Simulation summary

SCAN run on In4AlN5 (R3m), -4.5% uniaxial strain along [1-100], other dimensions held finished: computed lowest direct bandgap = 0.197 eV
DFT-r2SCAN run on CsRb3H4Se4 (P1), -2% uniaxial strain along [100] finished: lowest zone-centre optic mode frequency (negative when imaginary) = 25.99 cm⁻¹, mean electronic dielectric constant ε∞ = 2.878, n_avg (long-wavelength limit, mean over directions) = 1.696
DFT-r2SCAN run on Cu2HgZrSe2Te2 (Fmm2) (remark: without LO-TO splitting) finished: highest Γ-point phonon frequency = 256 cm⁻¹
OFR2 run on Ta5Pb (Cmmm) finished: ΔHf = 0.14 eV/atom
MACE-MPA-0 (machine-learned potential) run on CoPSe (Pmn2_1) finished: bulk modulus B = 142 GPa
rev-vdW-DF2 run on Sr3Zn3BiAs2H3 (R3) finished: computed Eg = 0.90 eV
DFT-r2SCAN run on TiRh5 (Cmmm) finished: density of states N(E) averaged over approximately EF ± 0.2 eV = 1.023 states/eV per atom
DFT-PBEsol run on PtPdAgZn (Pmmm) finished: average volume per atom = 14.8 Å^3/atom
rigid-ion Morse (force field) run on CaSnO3 (Cmcm), +2% uniaxial strain along [100], other dimensions held finished: E_strain = 5.042 meV atom⁻¹, uniaxial stress (tension positive) = 6.513 GPa
r²SCAN+rVV10 run on Cu3N (Pm-3m), -1.5% uniaxial strain along [111] finished: average volume per atom = 13.4 Å^3/atom; vs expt.: unstrained Cu3N (Pm-3m): volume = 13.87 Å³/atom (diffraction)
DFT (LDA) run on RhPt2Cu (Pmmm), on the lattice of CoPt2Cu finished: computed Eg = 0.00 eV
TASK run on RuAl2 (Fddd), -3% biaxial strain in the (001) plane, other dimensions held (remark: doubtful: the gap is so narrow that the bands may be crossed or inverted) finished: computed Eg = 0.10 eV; vs expt.: unstrained RuAl2 (Fddd): band gap = 0.3 eV (polycrystal, 95% dense, Arrhenius fit of resistivity above 500 K)
PBEsol+D3 run on 3R-InSe, +3% uniaxial strain along [1-100] (remark: doubtful: the gap is so narrow that the bands may be crossed or inverted) finished: computed lowest direct bandgap = 0.117 eV; vs expt.: unstrained InSe (rhombohedral, R3m): smallest direct gap = 1.35 eV
LAK run on Zr2Si2TeSe (P4mm), -1% biaxial strain in the (110) plane finished: density of states N(E) averaged over approximately EF ± 0.2 eV = 0.117 states/eV per atom
GFN1-xTB (tight binding) run on B3N2P (I-4m2) finished: elastic-constant Debye temperature TD = 1395 K
OFR2 run on TaMo2C (P6_3/mmc) finished: density of states N(E) averaged over approximately EF ± 0.2 eV = 0.742 states/eV per atom
SevenNet-l3i5 (machine-learned potential) run on YCuSnS3 (P2_1/m) finished: ΔHf = -1.05 eV/atom
SevenNet-l3i5 (machine-learned potential) run on YTlGeCl6 (P312) finished: lowest zone-centre optic mode frequency (negative when imaginary) = -28.31 cm⁻¹
DFT (LDA) run on NbAu3 (P4/mmm) finished: average volume per atom = 16.8 Å^3/atom
EAM (force field) run on ZrTiNi6 (Cmmm) finished: average volume per atom = 12.5 Å^3/atom
SevenNet-l3i5 (machine-learned potential) run on NbRhIr2 (P4/mmm), on the lattice of NbRhCo2 (remark: without LO-TO splitting) finished: highest Γ-point phonon frequency = 282 cm⁻¹
r²SCAN+D3(BJ)-ATM run on La3AsO6 (R-3) finished: mean electronic dielectric constant ε∞ = 4.869, n_avg (long-wavelength limit, mean over directions) = 2.207, birefringence (ne − no) = -0.086
SevenNet-0 (machine-learned potential) run on CsLaPbF6 (P3) finished: average volume per atom = 17.8 Å^3/atom
PET-OMat-S (machine-learned potential) run on PdPt5Cu2 (I4/mmm) finished: ΔHf = -0.09 eV/atom
LDA (VWN) run on VCl2 (C2/m), +4.5% shear strain between [010] and [001] finished: maximum local spin moment = 2.405 Bohr magnetons
PET-OMat-S+D3(BJ) (machine-learned potential) run on Sb3ScSe2S2Te2 (Cm) finished: shear modulus (VRH average) = 21.94 GPa, modulus of elasticity (Hill average) = 55.50 GPa, polycrystalline Poisson's ratio ν (Hill average) = 0.265
DFT-r2SCAN run on Cs2Al2P2S (C2/m), +2% biaxial strain in the (001) plane finished: E_strain = 5.529 meV atom⁻¹, average in-plane stress (tensile positive) = 1.529 GPa
GFN1-xTB (tight binding) run on InB3N4 (P-43m) finished: directionally averaged hole effective mass (harmonic mean) = 1.077 m0, shear modulus (VRH average) = 123.6 GPa, modulus of elasticity (Hill average) = 318.3 GPa, single-crystal elastic constant C11 = 382.3 GPa, single-crystal elastic constant C12 = 182.7 GPa
PET-OMAD-S+D3(BJ) (machine-learned potential) run on LiGaSSe (I2_12_12_1) finished: shear modulus (VRH average) = 17.45 GPa, modulus of elasticity (Hill average) = 46.44 GPa, highest zone-center phonon frequency of the computed cell = 414.0 cm⁻¹, polycrystalline Poisson's ratio ν (Hill average) = 0.330, polycrystalline longitudinal sound velocity = 4.241 km/s, transverse wave speed cT in a polycrystalline solid = 2.135 km/s
DFT-PBEsol run on HfTi4Mn (C2/m) finished: elastic-constant Debye temperature TD = 383.4 K
LDA (VWN) run on Ta3W2Ti (P4/mmm) finished: computed Eg = 0.00 eV
DFT-HSE06 run on MgGeZn2SO3 (Pmm2) finished: highest zone-center phonon frequency of the computed cell = 640.2 cm⁻¹